Calculations on Hf4Co7Ge6 (space group Im-3m) with MACE-MPA-0 (machine-learned potential) yield a volume per atom of 14 Å³ per atom.
Calculations on Sr2BiNbO6 (space group P4/mmm) with SevenNet-l3i5 (machine-learned potential) yield a volume per atom of 16 Å³ per atom.
With DFT-PBEsol, we obtain for PtPdAu2 (space group P2/m) (uniaxial strain ε = -1.5% along [100]) a volume per atom of 16 Å³ per atom.
Calculations on SnNbMoSe6 (space group P3m1) (P = 8 GPa) with rev-vdW-DF2 yield a volume per atom of 20 Å³ per atom.
Calculations on BaNCSCl (space group P2_1/m) (uniaxial strain ε = -1.5% along [010]) with PET-OMat-S+D3(BJ) (machine-learned potential) yield a volume per atom of 23 Å³ per atom. In experiments on unstrained BaNCSCl (P21/m), the volume is 23.32 Å³/atom (diffraction).
With CHGNet 0.3.0 (machine-learned potential), we obtain for Ba3SrNb2O9 (space group P6_3/mmc) (P = 6 GPa) a volume per atom of 16 Å³ per atom. Measurements on Ba3SrNb2O9 (P63/mmc) at ambient pressure find a volume of 16.33 Å³/atom (diffraction).
Calculations on InBPSb (space group Pmm2) with PET-MAD-S 1.6 (machine-learned potential) yield a volume per atom of 21 Å³ per atom.
Calculations on GeSiCSn (space group R3m) (uniaxial strain ε = +1% along [0001]) with DFT-PBEsol yield a volume per atom of 19 Å³ per atom.